Calculated properties

trigonal CoPdNi in #156, +1.5% biaxial strain parallel to (11-20); MACE-MPA-0 (machine-learned potential); volume per atom 12.9 A^3/atom
cubic In3O4 in #227; PET-OMat-S (machine-learned potential); volume per atom 14.7 A^3/atom
hexagonal TiMo3N4 in #187; DFT (PBEsol); volume per atom 9.7 A^3/atom
cubic TaCu in #221, initial symmetry P4/mmm; DFT (r2SCAN); volume per atom 14.9 A^3/atom
monoclinic ordered Si0.5Sn0.5 in #13; PET-OMAD-S (machine-learned potential); volume per atom 21.0 A^3/atom
monoclinic In3BN4 in #6; DFT (r2SCAN); volume per atom 13.0 A^3/atom
Pt2Co2GeSi3 in Pm; DFT (PBE); volume per atom 13.9 A^3/atom
cubic GdLaPd4 in #216; DFT (PBEsol); volume per atom 18.8 A^3/atom
orthorhombic Sn2BiTaO6 in #25; r2SCAN+rVV10; volume per atom 16.1 A^3/atom
hexagonal ordered W0.5Mo0.5Te2 in #187; rev-vdW-DF2; volume per atom 25.6 A^3/atom
anatase TiO2 in I41/amd; GFN1-xTB (tight binding); volume per atom 10.2 A^3/atom; vs experiment: volume 11.35 Å³/atom (298 K, diffraction)
Ge5Si7 in Cm, +1% biaxial strain in the (001) plane; DFT (PBEsol); volume per atom 21.5 A^3/atom
rhombohedral LaV12B6 in #166; DFT (PBE); volume per atom 12.3 A^3/atom
tetragonal W2MoO9 in #123; PET-MAD-S 1.6 (machine-learned potential); volume per atom 13.7 A^3/atom
orthorhombic FeTeSe in #31, +0.75% [010] uniaxial strain; PET-OMat-S (machine-learned potential); volume per atom 19.0 A^3/atom
monoclinic Zr2NbWC4 in #12; DFT (r2SCAN); volume per atom 11.8 A^3/atom